Simulation summary

BaO₃Sn in Cmmm, lattice fixed to that of BaTiO₃
functional: DFT-HSE06
calculated smallest direct gap: 4.048 eV
measured: unstrained BaO3Sn (cubic perovskite, Pm-3m): smallest direct gap 3.1 eV (single crystal, optical transmission)

Br₅Cs₄Tl in I4
functional: DFT-PBEsol
volume: 44.3 Å³/atom

cubic BAs in F-43m, +1.6% uniaxial strain along [110]
functional: DFT-PBEsol
calculated band gap: 0.90 eV
measured: unstrained BAs (zincblende, F-43m): band gap 1.82 eV

Br₂GaI in C2/m
functional: rVV10
remark: without LO-TO splitting
highest zone-center phonon frequency: 287 cm-1

MgZn2P2 in P-3m1
functional: PET-OMat-S (machine-learned potential)
bulk modulus: 68 GPa

Ga₃Ni₂Ru in P4/mmm
functional: MACE-MPA-0 (machine-learned potential)
bulk modulus: 165 GPa

NbRuBi in F-43m
functional: PET-OMat-S+D3(BJ) (machine-learned potential)
bulk modulus: 159 GPa

ordered Cs₁.₅Rb₀.₅N₃I in P4
functional: DFT-PBEsol
formation energy: -0.71 eV/atom

AlFe in Imma, under biaxial strain of +3% in the (001) plane
functional: DFT-r2SCAN
lowest optical phonon at the zone centre (negative if imaginary): 100.3 cm⁻¹

Mo₄TaW in Cmmm
functional: DFT-r2SCAN
electron-phonon coupling constant λ: 0.277
electrons' mean free path at 300 K: 16.42 nm

ilmenite-type GeMgO₃ in R-3, uniaxial strain ∥ [0001]: +1%
functional: rigid-ion Morse (force field)
energy relative to the unstrained cell: 0.839 meV/atom
uniaxial stress, positive in tension: 2.696 GPa

RhY₃Zn₂ in P4/mmm
functional: PET-OMat-S (machine-learned potential)
lowest optical phonon at the zone centre (negative if imaginary): 62.38 cm⁻¹

ILaNa₂O₆ in R-3
functional: DD-PBE0
calculated band gap: 5.77 eV

Br₅ClPb₂Sr in Cm
functional: PET-OMAD-S (machine-learned potential)
formation energy: -1.46 eV/atom

C₄Mo₂NbSi in P3m1
functional: LAK
density of states within about 0.2 eV of the Fermi level: 0.123 states/eV per atom

ordered In₀.₈₇₅Al₀.₁₂₅P in F-43m
functional: DFT-PBEsol
volume: 24.7 Å³/atom